Simulation summary

With GGA-PBEsol, we obtain for Mg3IrCu2 (P-3m1) a volume per atom of 15 Å³/atom.

Calculations on Sc3Ir2Co (P-3m1) with r²SCAN yield a lowest zone-center optical phonon frequency (negative if imaginary) of 72.13 cm⁻¹.

With BLYP+D3(BJ), we obtain for monoclinic MgZnGe4O10 (C2) (remark: doubtful: it includes the strain energy of another functional's geometry) a mixing energy relative to MgGe2O5 and ZnGe2O5 in the C2/c structure of 0.156 meV atom⁻¹.

Calculations on the (100) facet of orthorhombic FePtCu intermetallic (Imm2) (5.4-Å-thick slab) with PET-OMat-S (machine-learned potential) yield a surface energy γ of 1.9 J m-2.

With HSE, we obtain for orthorhombic rubidium copper zinc sulfide RbCuZnS2 (Cmme) a calculated bandgap of 3.3 eV.

Calculations on Ni(Cu) in trigonal calcium copper arsenide CaCuAs (P31m) (1/9 substitution) with r²SCAN yield a cell length a of 6.801 Å, a unit-cell parameter c of 4.198 Å, a ⟨dNN⟩ (dopant site, 12-fold coordination) of 2.941 Å and a volumetric strain based on volume per atom of -0.526 %.

With r2SCAN+D3(BJ)-ATM, we obtain for a neutral B-on-Ga antisite in GaBP2 (Pmc21) (32-atom cell, from the pure elements) a formation energy E_f of 0.5 eV.

With LDA, we obtain for neutral Mg(i) in monoclinic SrMg8Zn4 intermetallic (C2/m) (cell size N_atoms = 26) a mean density of states in a window of roughly ±0.4 eV centred on EF of 0.362 states/eV per atom.

Calculations on the (110) facet of triclinic LiCdBO3 (P-1) (13.1-Å-thick slab) with HSEsol yield a calculated minimum direct band gap of 3.910 eV.

Calculations on Te(Sb) (next to 5 In and 1 Sb) in monoclinic In3AsSb2 (Cm) (1/8 substitution) with r²SCAN (remark: doubtful) yield an energy of substitution of -0.2 eV.

Calculations on monoclinic Cu6Zn6In intermetallic (C2/m) with HSE yield a mean density of states in a window of roughly ±0.4 eV centred on EF of 0.166 states/eV per atom.

With SevenNet-l3i5+D3(BJ) (machine-learned potential), we obtain for monoclinic tin platinum sulfide Sn2PtS6 (C2/m) (remark: without LO-TO splitting) a highest optical phonon frequency at Γ of 321 cm⁻¹.

Calculations on Al(Sn) (site 1 of 4) in rhombohedral tin germanide SnGe (R3m) (1/16 substitution) with r²SCAN yield an energy of substitution of 0.1 eV.

With SOGGA, we obtain for a slab cut parallel to the (100) plane of CaPtAl intermetallic (ca. 7 Å thick, outermost aluminum exchanged for gallium) a mean density of states in a window of roughly ±0.2 eV centred on EF of 0.439 states/eV per atom.

With HSE, we obtain for Cd(Pd) (next to 5 Pd and 5 Ti) in tetragonal Ti3Pd5 intermetallic (P4/mmm) (20% Cd doping) a mean density of states in a window of roughly ±0.4 eV centred on EF of 0.544 states/eV per atom.

With rVV10, we obtain for hexagonal U2ReAl3 intermetallic (P6_3/mmc) a magnetic moment of 0.8 μB per atom.

With HSE, we obtain for the (010) facet of monoclinic palladium silver telluride Pd3AgTe (P2_1/m) (4.7-Å-thick slab) a mean density of states in a window of roughly ±0.2 eV centred on EF of 0.391 states/eV per atom.

With GGA-PBEsol, we obtain for the (110) facet of tetragonal Ti2MnFe intermetallic (P4/mmm) (4.1-Å-thick slab) a surface energy γ of 2.6 J m-2.

Calculations on Pd(Fe) (site 4 of 4) in cubic iron germanide Fe13Ge3 (Pm-3m) (7.69% Pd doping) with GGA-PBEsol yield a mean density of states in a window of roughly ±0.4 eV centred on EF of 0.810 states/eV per atom, a spin polarization near the Fermi level of -8.63 %, a total spin magnetic moment of the cell of 24.45 μB and a maximum site-projected spin moment of 2.538 μB.

With r²SCAN, we obtain for neutral H(i) in monoclinic PtPd5 intermetallic (C2/m) (cell size N_atoms = 36) a displacement d_max of the most displaced host atom of 0.044 Å.

Calculations on a slab cut parallel to the (11-20) plane of rubidium scandium sulfide RbScS2 (ca. 10 Å thick, outermost rubidium exchanged for potassium) with HSE yield a conduction band minimum below the vacuum level of 2.3 eV.

Calculations on tetragonal Au2Ag3 intermetallic (I4/mmm) with vdW-DF-cx yield a mean density of states in a window of roughly ±0.4 eV centred on EF of 0.246 states/eV per atom.

Calculations on a neutral Pd-on-Y antisite in Y2Pd6B (Fm-3m) (36-atom cell) with optB86b-vdW yield a mean density of states in a window of roughly ±0.4 eV centred on EF of 0.404 states/eV per atom.

Calculations on the (10-10) surface of CuAuO2 (P63/mmc) (5.2 Å film) with HISS (remark: doubtful: this k-mesh is coarse for a metal) yield an E_vac − EF of 6.6 eV.

As measured, PbSnO3 (Fd-3m) has a band gap of 2.8 eV (powder, UV-vis diffuse reflectance). Calculations on PbSnO3 (R-3c) with r2SCAN+rVV10 yield a calculated bandgap of 2.3 eV.

With HSE06+D3(BJ), we obtain for Ta substituting for Ti in 1T-TiTe2 (P-3m1) (1 in 9) an energy of substitution of 1.3 eV.

With mBEEF, we obtain for neutral v(Si) (site 3 of 3) in a sheet of SiAs (cell size N_atoms = 36) a conduction band minimum below the vacuum level of 4.9 eV.

Calculations on a neutral Se vacancy (site 2 of 2) in MgCd4Se2Te3 (Cm) (30-atom cell, from the pure elements) with PET-OMat-S+D3(BJ) (machine-learned potential) yield a formation energy E_f of 2.8 eV.

Calculations on Fe2NiAs (I-4) with GGA-PBEsol yield a lowest zone-center optical phonon frequency (negative if imaginary) of 64.18 cm⁻¹.

Calculations on monoclinic Hf2S3Te (Pm) with rVV10 (remark: without LO-TO splitting) yield a highest optical phonon frequency at Γ of 306 cm⁻¹.

Calculations on an atomically thin sheet of trigonal tantalum iron telluride TaFeTe2 (P3m1) (number of layers: 1) with r2SCAN+rVV10 yield a calculated bandgap of 0.0 eV.

Calculations on rhombohedral calcium magnesium telluride Ca4MgTe5 (R-3m) with PET-MAD-S 1.6 (machine-learned potential) yield a Voigt–Reuss–Hill shear modulus of 26.19 GPa, an E_Hill of 65.00 GPa, a c11 of 73.51 GPa, a c12 of 24.62 GPa, a c13 of 26.87 GPa and a c33 of 72.97 GPa.